DFT results

| formula | symmetry | case | theory | computed band gap [eV] | measured |
|---|---|---|---|---|---|
| FrCs<sub>3</sub>I<sub>4</sub> | Cmmm, no. 65 | - | HSEsol | 4.77 | - |
| K<sub>2</sub>N<sub>3</sub>Br | P4/mbm, no. 127 | - | DFT-HSE06 | 4.99 | - |
| InGaN<sub>2</sub> | P-4m2, no. 115 | at 20 GPa | B3PW91 | 2.18 | In0.5Ga0.5N (alloy, wurtzite, P63mc): band gap = 1.75 eV (film, 295 K, optical absorption) |
| TaNbRu6 | P4/mmm | - | r2SCAN+SOC | 0.00 | - |
| iridium monoboride (IrB) | Immm, no. 71 | - | DFT-HSE06 | 0.00 | - |
| WRu<sub>4</sub>Al<sub>3</sub> | Pmmm, no. 47 | - | DFT-HSE06 | 0.00 | - |
| Nb<sub>2</sub>Mo<sub>3</sub>Si | Cmmm, no. 65 | - | DFT-HSE06 | 0.00 | - |
| zinc telluride (ZnTe) | F-43m, no. 216 | -1% biaxial strain in the (001) plane | DD-RSH-CAM | 2.63 | unstrained ZnTe (F-43m): band gap = 2.26 eV (298 K) |
| cubic copper nitride | - | +2.4% biaxial strain in the (110) plane | HISS | 1.19 | unstrained Cu3N (Pm-3m): band gap = 1.75 eV |
| Sr2Y2CuAgSe6 | Amm2 | - | MVS | 1.72 | - |
| ScAlN<sub>2</sub> | P4/nmm, no. 129 | - | DFT-HSE06 | 1.29 | - |
| Sn2Pb3Se6 | C2 | on the lattice of Sn2Ge3Se6 | DFT-HSE06 | 0.00 | - |
| Cd<sub>2</sub>HgS<sub>2</sub>Te | Imm2, no. 44 | +1.5% biaxial strain in the (010) plane | DFT-HSE06 | 0.90 | - |
| ZrGe<sub>2</sub>O<sub>6</sub> | P-31m, no. 162 | - | mBJ | 4.82 | - |
| SnGe<sub>6</sub>Si | I-4, no. 82 | - | DFT-HSE06 | 0.66 | - |
| TiGeSi2O8 | Immm | -0.8% biaxial strain in the (001) plane | r2SCAN+D3(BJ) | 2.18 | - |